Calculated properties

1. SrCuSb (P63/mmc): r2SCAN+rVV10 bulk modulus B 56 GPa
2. HfTa2C3 (Immm): r²SCAN bulk modulus B 309 GPa
3. Ti3O4 (C2/m): r2SCAN+U bulk modulus B 153 GPa
4. divanadium pentoxide (Pnma): r2SCAN+D4 bulk modulus B 48 GPa [observed: V2O5 (Pmmn): bulk modulus 50 GPa]
5. Ba3Ir2O9 (R-3c): r²SCAN bulk modulus B 79 GPa
6. silver metagermanate (P42/n): r2SCAN+rVV10 bulk modulus B 77 GPa
7. LuHf2Be2Ge2 (Immm): r²SCAN bulk modulus B 125 GPa
8. aragonite calcium carbonate (Pnma): r²SCAN bulk modulus B 77 GPa [observed: bulk modulus 66.5 GPa (high-pressure X-ray diffraction)]
9. Cs5Tl3Ni8Cr12O48 (R3): r2SCAN+U bulk modulus B 55 GPa
10. TlVTeO6 (Cc): r2SCAN+U bulk modulus B 109 GPa
11. Ni4SiB (Pm): r²SCAN bulk modulus B 238 GPa
12. Tl8Cd3Zn9Te16 (P2): r²SCAN bulk modulus B 30 GPa
13. BeCdAs4 (F222): r2SCAN+rVV10 bulk modulus B 56 GPa
14. CaPt2AuB (I4mm): r²SCAN bulk modulus B 153 GPa
15. NdBiTeO6 (P212121): r²SCAN bulk modulus B 123 GPa
16. beta-nickel(II) niobate: r2SCAN+U bulk modulus B 169 GPa
17. Zr4NbN2 (I4/mmm): PBEsol bulk modulus B 171 GPa
18. PtTaN2 (P63/mmc): r²SCAN bulk modulus B 247 GPa
19. GeBrCl2 (P4/mmm): r2SCAN+rVV10 bulk modulus B 40 GPa
20. SrMn2O3 (Immm): r2SCAN+U bulk modulus B 117 GPa
21. CoGaO3 (C2/m): r²SCAN bulk modulus B 195 GPa
22. Ge5Te6Cl8 (P-3): r2SCAN+rVV10 bulk modulus B 14 GPa
23. K2RuOsO6 (R3): r2SCAN+rVV10 bulk modulus B 88 GPa
24. HfTa2ON4 (Cmcm): r²SCAN bulk modulus B 209 GPa